DFT results

formula  space group  case  functional  remark  result  experiment
HfWS8  P422  -  MACE-MPA-0 (machine-learned potential)  -  C44 29.46 GPa  -
BaO6PbSn2  I-42m  (001)-plane biaxial strain: -1.5%  PBE  -  orientationally averaged effective hole mass (harmonic average) 1.367 m_0; strain energy 5.173 meV per atom; average in-plane normal stress (+ tensile, − compressive) -3.695 GPa  -
MoS6W2  P3m1  -  rVV10  -  orientationally averaged effective hole mass (harmonic average) 0.713 m_0  -
MgAl2SiO6  P-6m2  -  MACE-MPA-0+D3(BJ) (machine-learned potential)  -  wavenumber of the lowest-lying optical phonon at the Brillouin zone centre (negative if imaginary) -123.9 1/cm  -
Hg2ClI  I4mm  +3% uniaxial strain along [110], other dimensions held  SevenNet-0+D3(BJ) (machine-learned potential)  without LO-TO splitting  maximum zone-center phonon frequency (no LO-TO splitting) 230 1/cm  -
Td-Te2W  -  -  LDA  -  electronic DOS in a window of about ±0.4 eV centered on the Fermi energy 0.302 states/eV per atom  -
Cd4SeTe3  P3m1  (0001)-plane biaxial strain: -1%  r2SCAN  -  lattice parameter a 4.515 angstrom; lattice constant c 15.05 angstrom; theoretical density 5.694 g/cm³; mean distance to the closest neighbouring atom 2.759 angstrom; minimum distance from Se to its nearest neighbors 2.659 angstrom; longest center-to-vertex distance in the Se coordination polyhedron 2.718 angstrom  -
N4Sn3  I-43d  -  PBEsol  -  orientationally averaged effective hole mass (harmonic average) 0.975 m_0; shear modulus (VRH average) 35.14 GPa; aggregate Young's modulus Y (VRH) 91.25 GPa; C11 93.44 GPa; C12 66.49 GPa  N4Sn3 (γ, spinel, Fd-3m): shear modulus 64 GPa (nanoindentation)
Rb2CaHfSe4  C2/m  +3.6% uniaxial strain along [100], other dimensions held  HSE06@PBE  -  theoretical band gap E_g 1.92 eV  -
inverse perovskite BaF3Li  -  +3% shear deformation between [110] and [001]  optB88-vdW  -  strain energy 2.012 meV per atom; shear stress 1.580 GPa  -
Al2AsSb  P3m1  -  PBE  doubtful: the gap is so narrow that the bands may be inverted  orientationally averaged effective hole mass (harmonic average) 0.201 m_0  -
lonsdaleite Si  -  -  WC  -  K_0 94 GPa  Si (Fd-3m): bulk modulus 98.8 GPa (isothermal)
CoGe  P213  fixed CoSi cell  PBE  -  wavenumber of the lowest-lying optical phonon at the Brillouin zone centre (negative if imaginary) 166.8 1/cm  -
Ge2HfO8Zr  I-4  (100)-plane biaxial strain: +1.5%  PBE  -  theoretical band gap E_g 3.87 eV  -
SnSe2  -  sheet  HSE03  -  ionisation energy 6.49 eV  -
InN4Sc2Y  Pmm2  (001)-plane biaxial strain: +2.4%  PBEsol  -  strain energy 17.34 meV per atom; average in-plane normal stress (+ tensile, − compressive) 9.042 GPa  -
rock-salt InN  Fm-3m  fixed ScN cell  PBE  -  theoretical smallest valence-to-conduction band gap at the same k-point 1.736 eV  unstrained InN (P63mc): band gap 0.7 eV (photoluminescence)
MoO5Zr  Pmn21  -  PBEsol  -  CBM effective mass 1.04 m_0  -
CaLa4Se8Zn  I-4  -  PET-OMat-S (machine-learned potential)  -  V/N 26.4 Å³ per atom  -
hcp Ni  P63/mmc  +1.6% uniaxial strain along [1-100]  MACE-MPA-0 (machine-learned potential)  -  V/N 11.0 Å³ per atom  unstrained Ni (Fm-3m): volume 10.94 Å³/atom (diffraction)
AgI  F-43m  -  PBEsol  -  theoretical density 5.819 g/cm³; mean distance to the closest neighbouring atom 2.792 angstrom; lattice parameter a 6.447 angstrom; average of the 4 shortest interatomic distances from the Ag site 2.792 angstrom  density 5.67 g/cm³ (miersite, calculated from X-ray cell), a = 6.495 Å (miersite, sphalerite type, 298 K, X-ray diffraction)
AsBiGaIn  Pmm2  -  PBE  doubtful  electronic DOS in a window of about ±0.2 eV centered on the Fermi energy 0.102 states/eV per atom  -
PtS2Se2Ti  P-3m1  (0001)-plane biaxial strain: +1%  rev-vdW-DF2  -  V/N 20.5 Å³ per atom  -
FeMn3Ni4  P4/mmm  -  PBEsol  -  formation energy from the elements 0.05 eV/atom  -
O6SnTi2  C2  -  PBEsol  doubtful  orientationally averaged effective hole mass (harmonic average) 4.787 m_0  -
Gd2Mo2O7  Fd-3m  -0.5% strain applied along the [001] axis  PET-OMat-S (machine-learned potential)  -  strain energy 0.184 meV per atom; tension-positive uniaxial stress -0.979 GPa  -
CoMnNiPd  Pmmm  -  PET-OMat-S (machine-learned potential)  without LO-TO splitting  maximum zone-center phonon frequency (no LO-TO splitting) 254 1/cm  -
layered LiNbO2  -  (0001)-plane biaxial strain: -1%  PBE  -  V/N 9.5 Å³ per atom  unstrained LiNbO2 (P63/mmc): volume 9.66 Å³/atom (diffraction)
Ge2Si  I-4m2  -1% biaxial strain in the (001) plane  LDA  -  strain energy 2.066 meV per atom; average in-plane normal stress (+ tensile, − compressive) -1.517 GPa  -
HgNSe3  C2/m  -  PBE+D3(BJ)  -  V/N 21.4 Å³ per atom  -
Au  Im-3m  -  PBE  -  electronic DOS in a window of about ±0.2 eV centered on the Fermi energy 0.291 states/eV per atom; mean Fermi velocity ⟨v_F⟩ 13.75 10⁵ m/s; C11 131.3 GPa; C12 140.9 GPa; C44 55.22 GPa  -
GaMn3N  Pm-3m  +5.4% shear deformation between [110] and [001]  PBE  -  mean distance to the closest neighbouring atom 2.033 angstrom; minimum distance from Mn to its nearest neighbors 1.887 angstrom; longest center-to-vertex distance in the Mn coordination polyhedron 1.887 angstrom  -